First-principles data

Y2Cu2S5 (P42/m); HSEsol; DOS near EF (about ±0.4 eV): 0.236 states/eV per atom
Sr3LaTa2Fe2O12 (P1), ferromagnetically ordered; r2SCAN meta-GGA; DOS near EF (about ±0.4 eV): 0.159 states/eV per atom; electron spin polarization in an energy window around EF: -100 %; largest on-site spin moment: 3.843 Bohr magnetons
Pd3Mg7 (Im-3m), on the lattice of Pd3In7; mBEEF (remark: doubtful); DOS near EF (about ±0.4 eV): 0.370 states/eV per atom
Ru2PdNiSiGe3 (Cm); DFT (PBEsol); DOS near EF (about ±0.4 eV): 0.377 states/eV per atom
Ta2TiSi3C6 (P3m1), +1% biaxial strain in the (11-20) plane; optB88-vdW (remark: doubtful: the average over energy may be far from the value at the Fermi level itself, and can even change the other way); DOS near EF (about ±0.4 eV): 0.310 states/eV per atom
CrSnO2 (P63/mmc), ↑↓↑↓ spin order; HSE06 hybrid DFT; DOS near EF (about ±0.4 eV): 0.073 states/eV per atom; largest on-site spin moment: 2.911 Bohr magnetons; relative energy (ferromagnetic start = 0): 0.435 meV per Cr atom
CoNi5Te8 (F-43m); DFT (PBEsol); DOS near EF (about ±0.4 eV): 0.617 states/eV per atom
Ti3Ru4Ni2Al3 (P-3m1), P-3m1 chemical order, 67% hetero-pairs; r2SCAN meta-GGA; DOS near EF (about ±0.4 eV): 0.470 states/eV per atom
ordered Mo3As0.75P0.25 (Fm-3); r2SCAN meta-GGA; DOS near EF (about ±0.4 eV): 0.602 states/eV per atom
PdSn3P4 (Pmm2); vdW-DF2; DOS near EF (about ±0.4 eV): 0.267 states/eV per atom
Ta6W5Ru (Immm); r2SCAN meta-GGA; DOS near EF (about ±0.4 eV): 0.538 states/eV per atom
TaPt6Pb (Amm2); HSE12; DOS near EF (about ±0.4 eV): 0.324 states/eV per atom
TaNbMn (Imma), ferromagnetic (110) planes stacked antiferromagnetically; DFT (PBEsol); DOS near EF (about ±0.4 eV): 1.080 states/eV per atom; largest on-site spin moment: 0.003 Bohr magnetons; energy relative to the FM-initialized state: 9.22 meV per Mn atom
Ba3W2N6 (I4/mmm); r2SCAN meta-GGA; DOS near EF (about ±0.4 eV): 0.127 states/eV per atom
CaCrCoC2 (I-4m2), ferromagnetic alignment; r2SCAN meta-GGA; DOS near EF (about ±0.4 eV): 0.422 states/eV per atom; electron spin polarization in an energy window around EF: -4.77 %
Fe2AlB2 (Cmmm), ferromagnetic alignment; MS-B86bl; DOS near EF (about ±0.4 eV): 0.252 states/eV per atom; electron spin polarization in an energy window around EF: 9.86 %; largest on-site spin moment: 1.492 Bohr magnetons; vs observed: Fe2AlB2 (Cmmm): ordered moment 1.3 μB (for Fe, at 8 K, by neutron diffraction, on a powder)